First-principles data

| compound | symmetry | case | experiment | functional | remark | net magnetization [μB per atom] |
|---|---|---|---|---|---|---|
| rhombohedral CoV2RuO6 | #146 | +2% equibiaxial strain in (0001) | - | HSEsol | doubtful | 0.30 |
| CoNiF4 | Cmmm | +1.2% biaxial strain in the (001) plane | - | DFT (PBE) | - | 0.17 |
| orthorhombic Zr2Mo2InTe8 | #44 | +1% equibiaxial strain in (001) | - | DFT (PBEsol) | - | 0.00 |
| rhombohedral Ta3NbCo8 | #160 | ferromagnetic order | - | DFT (PBE) | - | 0.09 |
| cubic La2FeAlO6 | #225 | - | - | TPSS | not the ground state | 0.33 |
| fcc Co | - | - | saturation moment per atom 1.7 μB (close-packed cubic) | DFT (PBE) | - | 1.65 |
| FeMnO2 | C2/m | - | - | revPBE | - | 0.00 |
| orthorhombic MoFe | #65 | - | - | PBE+rVV10L | - | 0.00 |
| cubic MnNiAgGe | #216 | - | - | DFT-LDA | - | 0.97 |
| trigonal EuSnNP | #156 | - | - | DFT (PBE) | - | 1.61 |
| hexagonal LaCrGe3 | #194 | - | saturation moment per atom 0.25 μB (hexagonal) | DFT (PBEsol) | - | 0.26 |
| FeGe2 | Fmmm | -1% biaxial strain in the (110) plane | - | DFT (PBE) | - | 0.00 |
| tetragonal BaCo2Bi2O | #123 | -1.5% equibiaxial strain in (001) | - | DFT (PBEsol) | - | 0.52 |
| La3MnBr3 | Pm-3m | spins alternating (001) planes | - | DFT (PBE) | doubtful | 0.00 |
| orthorhombic TiV2NbO8 | #35 | - | - | LAK | - | 0.25 |
| alpha-Fe | - | - | saturation moment per atom 2.22 μB (magnetization) | DFT (PBEsol) | - | 2.13 |